DFT results

Formula, Symmetry, Case, experiment, Method, V/N [Å³/atom]
Ba2IrO4, I4/mmm, -, -, PET-OMat-S (machine-learned potential), 16
orthorhombic IrCuN4, Cmmm, -, -, vdW-DF, 11
TiVO4, I-4m2, +1.5% biaxial strain in the (001) plane, -, DFT-PBEsol, 11
Ga2Si4O11, P-1, -, -, HSE06+D3, 14
Lu4CO3, Cmmm, -, -, DFT-PBEsol, 13
rock-salt TlCl, -, +2% biaxial strain in the (110) plane, unstrained TlCl (Pm-3m): volume 29.68 Å³/atom (diffraction), DFT-HSE06, 35
Ge2SnS3Se3, P3m1, -, -, rev-vdW-DF2, 22
tetragonal EuAgTeF, P4/nmm, -, -, mBEEF, 23